| Crystal | Symmetry | System | Method | Result | measured |
|---|---|---|---|---|---|
| Ta$_2$WMoN$_4$ | No. 156 | at 2 GPa | DFT (r2SCAN) | lattice constant a 2.878 Å; lattice constant c 11.60 Å; density 13.92 g/cm³; mean distance to the nearest neighbour 2.175 Å; shortest distance from Mo to its first shell of neighbours 2.189 Å; longest distance from Mo to its first shell of neighbours 2.274 Å | - |
| paratellurite (TeO$_2$) | - | - | hybrid DFT (HSE06) | lattice constant a 4.861 Å; lattice constant c 7.680 Å; density 5.843 g/cm³; mean distance to the nearest neighbour 1.870 Å; shortest distance from O to its first shell of neighbours 1.870 Å; longest distance from O to its first shell of neighbours 2.113 Å | a = 4.81, c = 7.613 Å (paratellurite, tetragonal), density = 6.018 g/cm³ (tetragonal, 298 K, X-ray density) |
| NiAgPt | No. 74 | at 4.5 GPa | DFT (PBEsol) | lattice constant a 5.162 Å; lattice constant b 4.800 Å; lattice constant c 6.746 Å; density 14.37 g/cm³; mean distance to the nearest neighbour 2.515 Å; mean distance from the Ag site to its 6 nearest neighbours 2.486 Å | - |
| Ag$_2$Cu$_2$O$_3$ | No. 141 | at 3 GPa | DFT (r2SCAN) | lattice constant a 5.817 Å; lattice constant c 10.71 Å; density 7.165 g/cm³; mean distance to the nearest neighbour 1.955 Å; shortest distance from O to its first shell of neighbours 1.897 Å; longest distance from O to its first shell of neighbours 2.060 Å | Ag2Cu2O3 (I41/amd) at ambient pressure: a = 5.898, c = 10.714 Å (single crystal, single-crystal X-ray diffraction) |
| ZrPt$_6$Ag | No. 123 | -1.2% equibiaxial strain in (001) | DFT (r2SCAN) | lattice constant a 3.951 Å; lattice constant c 8.117 Å; density 17.95 g/cm³; mean distance to the nearest neighbour 2.794 Å; shortest distance from Pt to its first shell of neighbours 2.794 Å; longest distance from Pt to its first shell of neighbours 2.846 Å | - |
| WMoS$_3$Se | - | sheet, uniaxially strained in-plane by +2%, normal to a shortest lattice vector | hybrid DFT (HSE06) | lattice constant a 3.172 Å; lattice constant b 5.627 Å; mean distance to the nearest neighbour 2.414 Å; height between the outermost atoms 3.239 Å; shortest distance from W to its first shell of neighbours 2.395 Å; longest distance from W to its first shell of neighbours 2.531 Å | - |
| CaPb$_4$S$_5$ | No. 87 | - | hybrid DFT (HSE06) | lattice constant a 9.361 Å; lattice constant c 5.936 Å; density 6.570 g/cm³; mean distance to the nearest neighbour 2.884 Å | - |
| NbTa$_3$Co$_7$Cu | No. 156 | - | DFT (PBEsol) | lattice constant a 4.734 Å; lattice constant c 7.621 Å; density 12.48 g/cm³; mean distance to the nearest neighbour 2.468 Å; shortest distance from Nb to its first shell of neighbours 2.753 Å; longest distance from Nb to its first shell of neighbours 2.922 Å | - |
| NaZrPO$_5$ | No. 15 | - | hybrid DFT (HSE06) | lattice constant a 7.039 Å; lattice constant b 8.714 Å; lattice constant c 7.486 Å; density 3.614 g/cm³; mean distance to the nearest neighbour 1.733 Å; β of the conventional cell 115.7 ° | - |
| Pb$_5$Hf$_3$Ti$_2$O$_{15}$ | No. 160 | - | hybrid DFT (HSE06) | lattice constant a 5.722 Å; lattice constant c 35.60 Å; density 9.412 g/cm³; mean distance to the nearest neighbour 2.059 Å; shortest distance from Pb to its first shell of neighbours 2.412 Å; longest distance from Pb to its first shell of neighbours 2.549 Å | - |
| Mg4Zn2S3Te3 | P3m1 | at 3 GPa | DFT (r2SCAN) | lattice constant a 4.138 Å; lattice constant c 20.23 Å; density 3.913 g/cm³; mean distance to the nearest neighbour 2.440 Å; mean distance from the Mg site to its 4 nearest neighbours 2.553 Å | - |
| MgZr$_3$Ir$_2$NiGa$_2$ | No. 38 | - | DFT (r2SCAN) | lattice constant a 3.420 Å; lattice constant b 12.53 Å; lattice constant c 7.192 Å; density 9.487 g/cm³; mean distance to the nearest neighbour 2.614 Å | - |